Simulation summary

According to PET-MAD-S 1.6 (machine-learned potential), Hg<sub>3</sub>Zn<sub>3</sub>Te<sub>5</sub>Se (P31m) has a volume of 30.9 Å³/atom. According to PBE, TiNbSi<sub>4</sub> (F222) has a volume of 14.5 Å³/atom. According to PBEsol, HfScB<sub>4</sub> (Immm) has a volume of 9.8 Å³/atom. According to r²SCAN, rock-salt HfN has a volume of 11.6 Å³/atom. Measurements on HfN (Fm-3m) find a volume of 11.53 Å³/atom (diffraction). At the PBEsol+D3(BJ) level, SrBi<sub>2</sub>O<sub>6</sub> (P-31m) shows a volume of 16.0 Å³/atom. Measurements on it find a volume of 15.77 Å³/atom (diffraction). According to PBEsol, Ba1 Hf2 O6 Sr1 (I-42m, no. 121) has a volume of 13.9 Å³/atom. According to SevenNet-0 (machine-learned potential), HfZrTi<sub>2</sub>O<sub>8</sub> (P2) has a volume of 13.2 Å³/atom. At the PBEsol level, B<sub>3</sub>Sb<sub>2</sub>As (Imm2) shows a volume of 16.4 Å³/atom.